Computed values

* ZnCd3O4 (space group Pm-3m): PET-OMat-S (machine-learned potential) average volume per atom 13.0 Å³/atom
* zinc blende mercuric selenide (space group F$\bar{4}$3m, No. 216), -2.4% (111) biaxial strain: r2SCAN average volume per atom 28.8 Å³/atom; vs measured: unstrained HgSe (F-43m): volume = 28.07 Å³/atom (diffraction)
* Sm2AuAgSb4 (space group P-4m2): PET-OMat-S (machine-learned potential) (remark: not the ground state) average volume per atom 25.2 Å³/atom
* GaAl$_{2}$P$_{3}$ (space group C222, No. 21): PET-OMAD-S (machine-learned potential) average volume per atom 20.4 Å³/atom
* MoSTe (space group R3m, No. 160): optB86b-vdW average volume per atom 21.0 Å³/atom
* AgGeF$_{6}$ (space group P$\bar{1}$, No. 2): PET-MAD-S 1.6 (machine-learned potential) average volume per atom 13.1 Å³/atom
* GeSiO$_{4}$ (space group F$\bar{4}$3m, No. 216): rigid-ion Morse (force field) average volume per atom 18.9 Å³/atom
* cadmium zirconate (CdZrO$_{3}$) (space group R3c, No. 161), [1$\bar{1}$00] axis strained uniaxially by +1.5%: MACE-MPA-0 (machine-learned potential) average volume per atom 13.6 Å³/atom
* AlGa$_{2}$P$_{3}$O$_{12}$ (space group C2, No. 5), [010] axis strained uniaxially by +1%: PET-OMat-S (machine-learned potential) average volume per atom 13.7 Å³/atom
* HfTiGe2 (space group Pmma), +1.5% biaxial strain in the (001) plane: optB88-vdW average volume per atom 17.7 Å³/atom
* rock salt indium(II) telluride: WC average volume per atom 29.3 Å³/atom; vs measured: volume = 29.22 Å³/atom (diffraction)
* SrLaFe$_{2}$O$_{6}$ (space group R32, No. 155): PBEsol average volume per atom 11.0 Å³/atom